Simulation summary

Calculations on barite (BaSO4) with BEEF-vdW yield a volume of 15 Å³/atom. As measured, it has a volume of 14.44 Å³/atom (diffraction).